HSE06 predicts that CaLaZnCu in P3m1 has a calculated band gap of 0.00 eV.
PBEsol predicts that KNaTiF6 in P312 (biaxially strained by +1% in the (10-10) plane) has a ΔE vs. the undeformed cell of 0.350 meV/atom and a mean in-plane stress (negative in compression) of 0.333 GPa.
r2SCAN predicts that MgSc2O4 in R3m has an E_form of -3.55 eV per atom.
r2SCAN gives ordered AlP0.75As0.25 in I-42m a volume of 21.0 A^3/atom.
GFN1-xTB (tight binding) predicts that SnW4S3Se7 in P3m1 (remark: without LO-TO splitting) has a maximum zone-center phonon frequency (no LO-TO splitting) of 357 cm-1.
LDA gives In4Te3N in Pm-3m (remark: doubtful: it includes the strain energy of another functional's geometry) an E_form of 0.27 eV per atom.
PBEsol gives CdZnSnO4 in Imma a θD from the mean sound velocity of 404.4 K.
PBEsol predicts that ordered AlP0.6Sb0.4 in R3m (remark: doubtful) has an average ε∞ of 9.920 and a long-wavelength index of refraction (isotropic average) of 3.150.
r²SCAN+SOC gives Nb5Mo3 in P4/mmm (at 3 GPa) a volume of 16.8 A^3/atom.
r2SCAN predicts that InAl3As3N in Pm has a lowest zone-centre optic mode frequency (negative when imaginary) of -44.18 cm-1.
r2SCAN predicts that AgGaSeTe in Cc (at 6 GPa) (remark: without LO-TO splitting) has a maximum zone-center phonon frequency (no LO-TO splitting) of 267 cm-1.
PBEsol gives Sr2RhZn in R3m (remark: doubtful) a mean Fermi speed of 4.078 10⁵ m/s.
r2SCAN predicts that Rh2AuGe in P4/mmm (in the Rh2CuGe lattice) has a calculated band gap of 0.00 eV.
HSE06 predicts that MgPb2S2Se in Immm has a calculated smallest valence-to-conduction band gap at the same k-point of 1.867 eV.
PBEsol predicts that Th2NAsO in P3m1 (biaxially strained by +1.5% in the (0001) plane) has a volume of 19.7 A^3/atom.
PET-OMAD-S (machine-learned potential) gives rock-salt BaTe in Fm-3m a volume of 41.9 A^3/atom. As measured, it has a volume of 42.62 Å³/atom (diffraction).
MS1 gives MnPtBr6 in R-3 a largest on-site spin moment of 4.428 Bohr magnetons.
M11-L predicts that Al6P5As in C222 has an electron band mass of 0.41 m_0.
r2SCAN predicts that RbAgO2 in C2/c has a volume of 21.9 A^3/atom.
r2SCAN predicts that wurtzite BeO in P63mc (+1.5% biaxial strain in the (11-20) plane, other dimensions held) has an average distance from each atom to its closest neighbor of 1.656 Å, a shortest center-to-vertex distance in the Be coordination polyhedron of 1.656 Å and a maximum distance from Be to its first-shell neighbors of 1.677 Å.
HSE06 predicts that Ca2HfSe4 in I4/mmm has a volume of 28.0 A^3/atom.
rev-vdW-DF2 predicts that Cu3As in Pm-3m has a volume of 24.6 A^3/atom. Experiment gives Cu3As (P-3c1) a volume of 13.48 Å³/atom (diffraction).
r2SCAN predicts that ordered Sc0.5Al0.5N in Pmmn (+1.5% [100] uniaxial strain) has a maximum distance from N to its first-shell neighbors of 2.252 Å and an average lateral strain of -0.270 %.
MACE-MPA-0 (machine-learned potential) predicts that L11 PdAg in R-3m has a volume of 16.5 A^3/atom.